crystal & symmetry & system & functional & remark & result & observed \\
\hline
HfSnS$_{3}$Te & P3m1, #156 & - & r2SCAN+rVV10 & - & a 3.740 Å; cell length c 12.42 Å; crystallographic density D$_{x}$ 5.752 g/cc; average nearest-neighbor distance ⟨d$_{NN}$⟩ 2.628 Å & - \\
TaCoNiGa & F-43m, #216 & - & r2SCAN & - & mean density of states in a window of roughly ±0.4 eV centred on E$_{F}$ 0.841 states/eV per atom & - \\
Ag$_{3}$Cu$_{3}$Al & R3m, #160 & - & EAM (force field) & without LO-TO splitting & highest-frequency Γ mode without LO–TO splitting 279 cm^-1 & - \\
SrCaPd2Cd4Si2 & C2 & - & optB88-vdW & - & mean density of states in a window of roughly ±0.2 eV centred on E$_{F}$ 0.497 states/eV per atom & - \\
AuTaS$_{3}$ & Cmcm, #63 & under 8 GPa pressure & PBEsol & - & mean density of states in a window of roughly ±0.2 eV centred on E$_{F}$ 0.060 states/eV per atom & - \\
UCoGa$_{5}$ & P4/mmm, #123 & - & LDA & - & volume 16.0 Å³ per atom & volume = 17.24 Å³/atom (diffraction) \\
HfZr3Pt4Pd8 & I4/mmm & - & PET-OMat-S (machine-learned potential) & - & isotropic shear modulus μ (Hill approximation) 84.87 GPa; modulus of elasticity (Hill average) 220.8 GPa; c$_{11}$ 272.5 GPa; c$_{12}$ 152.6 GPa; c$_{13}$ 137.9 GPa; c$_{33}$ 265.1 GPa & - \\
ordered MoAs$_{0.5}$P$_{0.5}$ & Pmm2, #25 & - & rSCAN & - & theoretical band gap 0.00 eV & - \\
PdIn & P6/mmm, #191 & - & HSE06 & - & volume 20.4 Å³ per atom & - \\
HfTa$_{2}$C & Cmcm, #63 & - & BEEF-vdW & - & theoretical band gap 0.00 eV & - \\
ordered Hf$_{0.75}$Zr$_{0.25}$O$_{2}$ & P-4m2, #115 & - & PBEsol & - & volume 10.9 Å³ per atom & - \\
Ca8Zn6CdIn & Cmmm & - & r2SCAN & - & volume 25.4 Å³ per atom & - \\
Ti$_{3}$Co$_{2}$Au$_{3}$ & P-62m, #189 & +1.12% [11-20]/[0001] shear strain & r2SCAN-L & - & mean density of states in a window of roughly ±0.2 eV centred on E$_{F}$ 0.736 states/eV per atom & - \\
elemental nitrogen & Pa-3, #205 & - & rev-vdW-DF2 & doubtful: two programs disagree under rev-vdW-DF2 & volume 20.8 Å³ per atom & - \\
Cu$_{4}$Al$_{2}$InBS$_{8}$ & C2, #5 & ε$_{biax}$ = -1% in the (001) plane & PET-OMAD-S (machine-learned potential) & - & volume 17.3 Å³ per atom & - \\
cadmium thioindate & R-3m, #166 & - & PET-MAD-S 1.6+D3(BJ) (machine-learned potential) & - & volume 21.6 Å³ per atom & CdIn2S4 (Fd-3m): volume = 22.48 Å³/atom (diffraction) \\
Ga$_{4}$CO$_{4}$ & Cmc2$_{1}$, #36 & in the Al$_{4}$CO$_{4}$ lattice & PBEsol & - & electron effective mass m* 0.30 mₑ & - \\
Pd6SbTe2 & I4mm & at 10 GPa & LDA & - & mean density of states in a window of roughly ±0.2 eV centred on E$_{F}$ 0.589 states/eV per atom & - \\
CuTaNbSb$_{3}$ & I2$_{1}$2$_{1}$2$_{1}$, #24 & - & PET-OMat-S (machine-learned potential) & - & formation enthalpy -0.10 eV atom⁻¹ & - \\
Rb$_{2}$CaHgF$_{6}$ & Fm-3m, #225 & - & r2SCAN & - & electron effective mass m* 0.69 mₑ & - \\
TiSnS$_{4}$ & P2/m, #10 & - & PBEsol+DMFT & - & largest long-lived d-shell local moment in the paramagnetic state 0.043 μB; maximum equal-time d-shell moment 1.407 μB & - \\
ordered IrRh$_{2}$Al$_{1.5}$Ga$_{1.5}$ & Pmmm, #47 & uniaxial strain ε = +2.4% along [100] & r2SCAN & - & theoretical band gap 0.00 eV & - \\
VFe4AlSi2 & R3m & -2.4% uniaxial strain along [0001] & v2-sregTM & - & mean density of states in a window of roughly ±0.4 eV centred on E$_{F}$ 0.428 states/eV per atom & - \\
scheelite-type YVO4 & I41/a & -2.4% biaxial strain in the (100) plane & r2SCAN & doubtful & electron effective mass m* 3.31 mₑ & - \\
Ag$_{3}$ClI$_{2}$ & Imm2, #44 & - & MACE-MPA-0 (machine-learned potential) & - & volume 33.6 Å³ per atom & - \\
ordered Al$_{2}$Te$_{0.75}$Se$_{0.25}$ & Amm2, #38 & - & HISS & - & mean density of states in a window of roughly ±0.4 eV centred on E$_{F}$ 0.248 states/eV per atom & - \\
CoPt & P4/nmm, #129 & - & EAM (force field) & without LO-TO splitting & highest-frequency Γ mode without LO–TO splitting 273 cm^-1 & - \\
RbCrVCl$_{6}$ & P-31c, #163 & ε$_{biax}$ = +0.5% in the (0001) plane & PBEsol & - & theoretical band gap 0.39 eV & - \\
Ca$_{2}$SnN$_{2}$ & C2/m, #12 & in the Ca$_{2}$FeN$_{2}$ lattice & PBEsol & - & average nearest-neighbor distance ⟨d$_{NN}$⟩ 2.039 Å; mean distance between the tin site and the 3 closest atoms 2.077 Å & - \\
ordered Cd$_{0.5}$Zn$_{0.5}$S$_{0.5}$Se$_{0.5}$ & Pmm2, #25 & - & PBEsol & - & formation enthalpy -0.65 eV atom⁻¹ & - \\
C$_{5}$H$_{10}$N$_{10}$O$_{2}$ & P-1, #2 & under 2 GPa pressure & r2SCAN+D3(BJ) & - & volume 9.0 Å³ per atom & C5H10N10O2 (P-1) at ambient pressure: volume = 10.41 Å³/atom (100 K, diffraction) \\
strontium indium oxide & Ama2, #40 & - & HSE06 & - & crystallographic density D$_{x}$ 5.091 g/cc; average nearest-neighbor distance ⟨d$_{NN}$⟩ 2.091 Å; a 9.033 Å; cell parameter along the b axis 9.369 Å; cell length c 5.877 Å; mean distance between the indium site and the 4 closest atoms 2.050 Å & - \\